With HSE06 hybrid DFT, we obtain for a P dopant on an O site (P_O) in O2SrZn (space group P3121) (1 of 18 replaced) (remark: doubtful) a calculated widest gap near the Fermi level of 1.530 eV. Experiment gives O2SrZn (Pnma) a band gap of 3.95 eV (nanostructure, optical absorption edge). Calculations on the Ni2Se3(10-11) surface (space group R-3c) (10.0-Å-thick slab) with HSE06 hybrid DFT yield a calculated band gap of 0.0 eV. Calculations on Co9GdSi2 (space group I41/amd) with GGA-PBEsol yield a density of states within about 0.4 eV of the Fermi level of 1.238 states/eV per atom, a spin polarisation near the Fermi level of -37.67 %, a shear modulus (Hill average) of 90.61 GPa, a Young's modulus (Hill average) of 235.9 GPa, an elastic constant C11 of 322.4 GPa and an elastic constant C12 of 145.3 GPa. Calculations on CsNa2S2Se2Ta (space group Fmm2) with DFT-LDA yield a calculated band gap of 2.0 eV. Calculations on the Al4Ca2CuPd(010) surface (space group Amm2) (10.4-Å-thick slab) with MACE-MPA-0 (machine-learned potential) yield a surface energy of 1.0 J/m². With GGA-PBEsol, we obtain for the AgAl3Ni2(11-20) surface (space group P3m1) (5.6-Å-thick slab) (remark: doubtful) a density of states within about 0.2 eV of the Fermi level of 0.712 states/eV per atom. Calculations on a neutral Au vacancy (5-fold site) in Y2Au3AgGa4 (space group P-4m2) (30-atom cell, from the pure elements) with r2SCAN meta-GGA yield a formation energy of 1.4 eV. Calculations on the Cl5Cs2FIr(100) surface (space group I4mm) (3.6-Å-thick slab) with SevenNet-0 (machine-learned potential) yield a surface energy of 0.1 J/m². Calculations on the CoFe4Si(101) surface (space group P4/mmm) (10.6-Å-thick slab) with GGA-PBEsol yield a calculated band gap of 0.0 eV. With MACE-MPA-0 (machine-learned potential), we obtain for Ba5Se3STe (space group Imm2) a volume of 38 Å³ per atom. With r2SCAN+D4, we obtain for the Al2InNP2(100) surface (space group Imm2) (3.8-Å-thick slab) an ionization potential of 6.0 eV. With r2SCAN meta-GGA, we obtain for the I3InSn(11-20) surface (space group R-3) (8.0-Å-thick slab) a surface energy of 0.1 J/m². With HSE06 hybrid DFT, we obtain for a Co dopant on a Ni site (Co_Ni) in Mg5Ni (space group P-62m) (1 of 6 replaced) (remark: doubtful) a net spin moment of the cell of 2.038 μB. With r2SCAN+rVV10, we obtain for the Cu3InO2(110) surface (space group Cmce) (11.4-Å-thick slab) a calculated smallest direct gap of 0.580 eV. With GGA-PBEsol, we obtain for Pd2AuCu3 (space group P4/mmm) a density of states within about 0.2 eV of the Fermi level of 0.279 states/eV per atom. With r2SCAN+D3(BJ), we obtain for a K dopant on a Sr site (K_Sr) (site 2 of 2) in Bi2S4Sr3Te2 (space group R-3m) (1 of 9 replaced) (remark: doubtful: the moment doesn't fit the electron count, so bands are partly filled on this k-mesh) a net spin moment of the cell of 0.556 μB and a largest spin moment on one atom of 0.149 μB. Calculations on a H dopant on a N site (H_N) in anti-NiAs-type NNb (1 of 18 replaced) with r2SCAN meta-GGA yield a substitution energy of 3.3 eV. With r2SCAN+D3(BJ)+SOC, we obtain for Zn substituting for Ga in TiPt2Ga (space group Pmmn) (1 in 8) (remark: doubtful: it includes the strain energy of another functional's geometry) a substitution energy of 0.0 eV. Calculations on CuYZn (space group P31m) with vdW-DF yield a density of states within about 0.4 eV of the Fermi level of 0.713 states/eV per atom. With OFR2, we obtain for neutral antisite Rh on the Al sublattice (Rh_Al) (next to 6 Al, 3 Co, 1 Cu and 1 Rh) in Al6CoCu2Rh (space group P3m1) (calculated in a cell of 30 atoms) a density of states within about 0.4 eV of the Fermi level of 0.449 states/eV per atom. With GGA-PBEsol, we obtain for the As3In4P(100) surface (space group Pmn21) (4.3-Å-thick slab) an electron affinity of 3.6 eV. With HSE06 hybrid DFT, we obtain for the CdMg2O4Zn(100) surface (space group I-42m) (4.7-Å-thick slab) a calculated smallest direct gap of 0.983 eV. With MS-PBEl, we obtain for FeHf2Ir (space group P4/mmm) a density of states within about 0.4 eV of the Fermi level of 0.558 states/eV per atom, a spin polarisation near the Fermi level of 33.37 % and a largest spin moment on one atom of 1.352 μB. Calculations on the As2InK2Li(110) surface (space group Cmce) (14.8-Å-thick slab) with PBEsol+D3(BJ) yield an ionization potential of 3.3 eV. Calculations on a Bi dopant on a Se site (Bi_Se) (next to 6 Pb) in Pb4S3Se2Sn (space group Cm) (1 of 6 replaced) with DFT-LDA (remark: doubtful: it includes the strain energy of another functional's geometry) yield a substitution energy of 2.1 eV. Calculations on the (110) surface of Y2Sb (space group Pnma) (7.6 Å film) with SOGGA (remark: doubtful: it includes the strain energy of another functional's geometry) yield a surface energy of 1.1 J/m². Calculations on Li4Os4Pb3SnV4 (space group P-43m) with SOGGA yield a transverse speed of sound in a polycrystal of 1.811 km/s and an elastic Debye temperature of 247.5 K. With HSE06 hybrid DFT, we obtain for a Sc dopant on a Hf site (Sc_Hf) in Hf2N6TiZr3 (space group C2/m) (1 of 6 replaced) a density of states within about 0.4 eV of the Fermi level of 0.301 states/eV per atom. Calculations on Cu5NiPt2 (space group P-4m2) with GGA-PBEsol yield a density of states within about 0.4 eV of the Fermi level of 0.765 states/eV per atom, a shear modulus (Hill average) of 71.86 GPa, a Young's modulus (Hill average) of 193.2 GPa, an elastic constant C11 of 259.7 GPa, an elastic constant C12 of 179.4 GPa and an elastic constant C13 of 180.1 GPa. Calculations on TaNbCo4 (space group Cmc21) with r2SCAN meta-GGA yield a density of states within about 0.4 eV of the Fermi level of 1.177 states/eV per atom, a spin polarisation near the Fermi level of -17.28 % and a largest spin moment on one atom of 1.741 μB. Calculations on an As dopant on a Se site (As_Se) in Al2MgSe4 (space group I-42m) (1 of 20 replaced) with HSE06 hybrid DFT (remark: doubtful) yield a calculated widest gap near the Fermi level of 1.666 eV. Calculations on the La4O2Sn3Sr2(101) surface (space group I4/mmm) (4.8-Å-thick slab) with HISS+SOC yield an ionization potential of 2.2 eV.